DFT results

| Formula | Space group | System | Theory | Remark | Result | observed |
|---|---|---|---|---|---|---|
| L10 NiFe | P4/mmm | +1.5% uniaxial strain along [100] | PBEsol | - | net spin moment 1.59 μB/atom | unstrained NiFe (alloy, Fm-3m): saturation moment per atom = 1.64 μB (magnetic induction) |
| Ti2Ag | I4/mmm | +1% biaxial strain in the (001) plane | EAM (force field) | - | E_strain 1.003 meV/atom; ⟨σ∥⟩ (tension positive) 0.730 GPa | - |
| MnZnO2 | I41/amd | - | PW91 | - | average DOS within approximately ±0.2 eV of the Fermi level 0.077 states/eV per atom; spin polarisation near the Fermi level 70.23 %; largest local spin magnetic moment μ_spin 4.294 μB | - |
| beta-pyrochlore CsOs2O6 | - | - | PBEsol | - | formation energy per atom -1.28 eV atom⁻¹ | - |
| tetragonal perovskite BaTiO3 | - | -0.5% biaxial strain in the (001) plane | rigid-ion Morse (force field) | doubtful | volume per atom 12.8 Å^3/atom | unstrained BaTiO3 (P4mm): volume = 12.81 Å³/atom (298 K, diffraction) |
| Li16Sb2N8O | R-3 | at 3 GPa | PBE | - | a-axis lattice constant 5.943 Å; unit-cell edge length c 25.26 Å; density 3.112 g/cm^3; mean nearest-neighbour distance 1.996 Å; shortest Sb nearest-neighbour distance 2.020 Å; maximum distance from Sb to its first-shell neighbors 2.022 Å | - |
| ZrTi3O8 | C2/m | -2% biaxial strain in the (001) plane | rigid-ion Morse (force field) | - | volume per atom 10.8 Å^3/atom | - |
| BiAl3O6 | R3 | - | PBE0@PBE | - | theoretical bandgap 4.58 eV | - |
| SnOSe | Cm | - | MACE-MPA-0 (machine-learned potential) | - | volume per atom 20.9 Å^3/atom | - |
| Ga2AlN3 | Imm2 | - | PBE | - | volume per atom 11.4 Å^3/atom | - |
| Sr2TiHfO6 | P4/mmm | - | PBEsol | - | density 6.417 g/cm^3; mean nearest-neighbour distance 2.129 Å; a-axis lattice constant 4.020 Å; unit-cell edge length c 7.968 Å; ⟨dNN⟩ (Hf site, 6-fold coordination) 2.032 Å | - |
| Li2ZnNb2O7 | I4/mmm | - | PBE | doubtful | mh* (harmonic average over directions) 2.289 mₑ | - |
| Hf3Zr2CN4 | R3m | - | PBE | - | density 10.81 g/cm^3; mean nearest-neighbour distance 2.278 Å; a-axis lattice constant 3.245 Å; unit-cell edge length c 39.69 Å; ⟨dNN⟩ (Zr site, 6-fold coordination) 2.303 Å | - |
| MgCdZn2O4 | P3m1 | -0.75% biaxial strain in the (0001) plane | PBEsol | - | electron band mass 0.14 mₑ | - |
| ScSbSeTe2 | - | two-dimensional (2D) nanosheet, +2.4% biaxial strain in its plane | optB88-vdW | doubtful | ionization potential (IP) 5.79 eV | - |
| Sn3SSe5 | P3m1 | - | optB88-vdW | - | bulk modulus K 32 GPa | - |
| Sn2CSiO8 | C2 | +3% biaxial strain in the (100) plane, other dimensions held | PBE | - | theoretical bandgap 2.44 eV | - |
| TlCu2Br3 | Cmcm | - | MACE-MPA-0 (machine-learned potential) | - | formation energy per atom -0.60 eV atom⁻¹ | - |
| TaWTe8 | P422 | - | PBE | - | a-axis lattice constant 6.618 Å; unit-cell edge length c 6.870 Å; density 7.646 g/cm^3; mean nearest-neighbour distance 2.848 Å; shortest Ta nearest-neighbour distance 2.889 Å; maximum distance from Ta to its first-shell neighbors 2.889 Å | - |
| cuprite-type Ag2O | - | - | PBEsol | - | elastic stiffness c11 89.38 GPa; elastic stiffness c12 87.24 GPa; elastic stiffness c44 -2.11 GPa | - |
| GaSc5N6 | P-3m1 | - | LDA | - | volume per atom 10.6 Å^3/atom | - |
| AsGa2AlN4 | P-4m2 | at 9 GPa | r2SCAN+D4 | - | volume per atom 11.4 Å^3/atom | - |
| PdPtSTe | Pmm2 | - | PBEsol | - | formation energy per atom -0.26 eV atom⁻¹ | - |
| Pt2Bi3 | P6_3/mmc | - | PET-OMat-S (machine-learned potential) | - | volume per atom 25.5 Å^3/atom | - |